Computed values

At the DFT (r2SCAN) level, LiCuGe (space group P4/nmm, #129) shows a net spin moment of 0.00 μB/atom.
At the DFT (PBE) level, CsNaAuP (space group Cmcm, #63) shows a computed band gap of 0.72 eV.
At the DFT (r2SCAN) level, CrFe$_2$GaGe$_2$ (space group Cmmm, #65) shows a volume of 15.1 Å3/atom.
At the DFT (r2SCAN) level, CsUF$_4$ (space group Pnma, #62) shows a calculated density of 6.87 g/cm³, an energy relative to competing phases of -32 meV atom⁻¹ and an energy of cohesion of 5.27 eV/atom.
According to DFT (r2SCAN), PrTi$_3$Bi$_4$ (space group Fmmm, #69) has a volume of 24.3 Å3/atom.
At the DFT (r2SCAN) level, W3MoO8 (space group P2) shows an E$_{form}$ of -2.06 eV/atom.
In experiments on MgCuAs (P4/nmm), the volume is 16.31 Å³/atom (diffraction). According to DFT (r2SCAN), MgCuAs (space group Cmcm, #63) has a volume of 17.6 Å3/atom.
At the r2SCAN+U level, RaFeF6 (space group C2/m) shows an E$_{form}$ of -2.96 eV/atom.
At the HSE06 with spin-orbit coupling level, NaGaTe2 (space group I4/mcm) shows a computed band gap of 0.83 eV.
According to DFT (PBE), ordered CdI$_{1.6}$Br$_{0.4}$ (space group I-4, #82) has a calculated density of 2.92 g/cm³, an energy relative to competing phases of 4 meV atom⁻¹ and an energy of cohesion of 1.80 eV/atom.
According to DFT (r2SCAN), GdPdSi (space group P-6m2) has a net spin moment of 0.00 μB/atom.
According to DFT (r2SCAN), Ba$_2$LaBiO$_6$ (space group C2/m, #12) has an E$_{form}$ of -2.60 eV/atom.
According to r2SCAN+U, FeHF$_3$(HF$_2$) (space group Cc, #9) has a calculated density of 2.51 g/cm³ and an energy relative to competing phases of 45 meV atom⁻¹.
At the r2SCAN+rVV10 level, Ca$_5$SnBr$_6$ (space group C2/m, #12) shows an E$_{form}$ of -1.89 eV/atom.
According to r2SCAN+D3, (PBr$_3$)(P$_4$O$_9$) (space group R3m, #160) has a volume of 19.7 Å3/atom.
At the hybrid DFT (HSE06) level, Cs$_2$RbLu$_3$O$_6$ (space group Cmcm, #63) shows a volume of 17.3 Å3/atom.
In experiments on CeCr2B6 (Immm), the volume is 9.40 Å³/atom (diffraction). According to DFT (r2SCAN), CeCr$_2$B$_6$ (space group Immm, #71) has a volume of 9.2 Å3/atom.
At the r2SCAN+U level, KBaMo$_2$O$_6$ (space group F-43m, #216) shows a net spin moment of 0.00 μB/atom.
According to DFT (r2SCAN), NaBa$_2$BiH$_2$ (space group Pnma, #62) has an E$_{form}$ of -0.70 eV/atom.
According to r2SCAN+rVV10, AgAuTcI$_6$ (space group R3, #146) has a net spin moment of 0.00 μB/atom.
According to r2SCAN+U+rVV10, KFeBr3 (space group No. 62) has a calculated density of 4.08 g/cm³ and an energy relative to competing phases of -22 meV atom⁻¹.
According to DFT (r2SCAN), wakefieldite (YVO$_4$) (element: Li) has a largest strain induced by full lithium uptake of 2.4 %, an average lithium insertion voltage of 1.31 V and a Li insertion capacity of 127 mAh/g.
According to DD-r2SCANH with spin-orbit coupling, KLaTe$_2$ (space group R-3m, #166) has a computed band gap of 2.45 eV.
At the DFT (r2SCAN) level, Li3FeZrN3 (space group R3m) shows an E$_{form}$ of -0.86 eV/atom.
According to r2SCAN+U, Ba2CrO3 (space group Immm) has an E$_{form}$ of -2.59 eV/atom.
According to DFT (PBEsol), CsMn2Sb2 (space group I4/mmm) has a calculated density of 5.95 g/cm³ and a D(E$_F$) of 0.54 per eV per atom.
According to DFT (PBEsol), ZnAu$_2$RhO$_4$ (space group P2/m, #10) (compare: mixture) has a PBEsol equilibrium volume of 12.27 Å3/atom and an energy of formation ΔE$_f$ (GGA-PBEsol) of -0.704 eV/atom.
At the DFT (r2SCAN) level, RbNiMn$_2$O$_6$ (space group Cm, #8) shows a calculated density of 4.10 g/cm³ and an energy of cohesion of 4.73 eV/atom.
At the r2SCAN+D3 level, Na$_2$LuSbTe$_4$ (space group P2/m, #10) shows a calculated density of 5.82 g/cm³ and an energy relative to competing phases of 3 meV atom⁻¹.
According to DFT (r2SCAN), Pt$_3$B$_2$ (space group R-3c, #167) has a calculated density of 16.41 g/cm³, an energy of cohesion of 6.13 eV/atom and a D(E$_F$) of 0.13 per eV per atom.
According to DFT (r2SCAN), CsGdO$_2$ (space group R-3m, #166) has a maximum on-site magnetic moment of 6.87 μB, a saturation magnetisation μ_0M_s of 0.00 T and a magnetic energy difference ΔE = E$_{other}$ − E$_{FM}$ (lowest-energy other order) of -4 meV per magnetic atom.
According to PBEsol, Reuss's bound at 300 K, K$_3$W$_4$O$_{12}$ (space group P4/mmm, #123) has a Reuss lower bound on the bulk modulus at room temperature from GGA-PBEsol of 217 GPa.